rock-salt ScAs (Fm-3m) by GGA-PBE -> electronic density of states near the Fermi level (within about 0.2 eV) 0.136 states/eV per atom, Drude plasma energy ħω_p averaged over directions 2.896 eV, direction-averaged ρλ 41.85 10⁻¹⁶ Ω m²
CuPt-ordered AlGaAs2 (R3m) by GGA-PBEsol -> average volume per atom 22.8 Å³/atom
tetragonal Hf2Si3Ge5 (I-4m2) by GGA-PBEsol -> enthalpy of formation 0.33 eV per atom
hcp Ir (P6_3/mmc), (0001)-plane biaxial strain: +2%, cell clamped out of plane by GGA-PBEsol (remark: without LO-TO splitting) -> top zone-centre optical mode 191 cm⁻¹
Bi2Se2Te, free-standing 2D crystal, in-plane εxx = εyy = +1.5% by GGA-PBE -> ionization energy 6.03 eV
GeS, free-standing 2D crystal, uniaxial strain εyy = +1.6%, y in-plane and ⊥ shortest lattice vector by HSE06@PBE -> electron affinity 3.04 eV
AgCo (Pmmn), on the lattice of AgAl by GGA-PBEsol -> magnetization M 0.88 μB per atom
δ-MgB2H8, +1% biaxial strain parallel to (100) by GGA-PBEsol -> computed band-gap energy 5.17 eV
orthorhombic PdAgSn8 (C222) by GGA-PBE (remark: without LO-TO splitting) -> top zone-centre optical mode 147 cm⁻¹
CrTaS4 (P-6m2), at 0.5 GPa by rev-vdW-DF2 -> electronic density of states near the Fermi level (within about 0.2 eV) 0.432 states/eV per atom
rhombohedral Dy2Mn14In3 (R-3) by GGA-PBE -> average volume per atom 16.1 Å³/atom
orthorhombic PbSe (Cmcm) by GFN1-xTB (tight binding) (remark: doubtful: it relaxed to a cell whose proportions differ from the given one's by over 8%) -> energy relative to the rock-salt phase -12.25 meV/atom
Ga2AlPAs2 (P3m1), +1.5% biaxial strain in the (11-20) plane by GW (G0W0@PBE) -> computed minimum direct band gap 1.293 eV
triclinic Mo6PbSe4S4 (P-1) by GFN1-xTB (tight binding) -> lowest optical-branch frequency at the BZ center (negative for an imaginary mode) 65.20 cm⁻¹
orthorhombic In3Sn (Cmmm), -0.75% biaxial strain parallel to (010) by revPBE -> electronic density of states near the Fermi level (within about 0.2 eV) 0.455 states/eV per atom, Fermi velocity averaged over the Fermi surface 9.792 10⁵ m/s
tetragonal Mg3F2Br4 (I4/mmm), +1.2% biaxial strain parallel to (001) by HSE06@PBE -> computed minimum direct band gap 4.474 eV
LaCrGe3 (P63/mmc), +3% biaxial strain in the (10-10) plane by GGA-PBEsol -> c-axis lattice parameter 5.822 angstrom, crystal density 7.056 g/cm3, mean nearest-neighbour (NN) spacing 2.615 angstrom, minimum first-shell distance around Ge 2.484 angstrom, maximum first-shell bond length around germanium 2.677 angstrom, strain component in the direction normal to (10-10) -1.463 % [measured: unstrained LaCrGe3 (P63/mmc): a = 6.198, c = 5.765 Å (polycrystal, 295 K, powder X-ray diffraction)]
hexagonal LaCl3, +3.6% biaxial strain parallel to (0001) by GGA-PBE (remark: without LO-TO splitting) -> top zone-centre optical mode 232 cm⁻¹ [measured: unstrained LaCl3 (P63/m): highest zone-centre phonon = 217 cm⁻¹ (Raman scattering)]
Li6S2HBr (C2) by LAK -> electron band mass 0.53 mₑ
tetragonal Hf2ZrO6 (I4/mmm), 4 GPa by GGA-PBEsol -> average volume per atom 10.5 Å³/atom
In5Ga2PAs6 (R3m), +0.75% biaxial strain in the (0001) plane by GFN1-xTB (tight binding) -> E_strain 0.826 meV/atom, mean biaxial stress (tension positive) 0.680 GPa
cubic Ac2ZnPb (Fm-3m) by PET-OMat-S (machine-learned potential) -> VRH shear modulus G 12.30 GPa, VRH Young's modulus 33.17 GPa, single-crystal elastic constant C11 46.56 GPa, single-crystal elastic constant C12 31.45 GPa, single-crystal elastic constant C44 17.06 GPa, Poisson's ratio (Hill) 0.348
Zr2CN (P4/mmm), +3.6% shear strain between [110] and [001] by r²SCAN -> electronic density of states near the Fermi level (within about 0.4 eV) 0.249 states/eV per atom, E_strain 8.470 meV/atom, τ 5.949 GPa
alpha-Si3N4 by revPBE+D3(BJ) -> computed band-gap energy 4.81 eV [measured: optical gap = 5.6 eV (powder, diffuse reflectance edge)]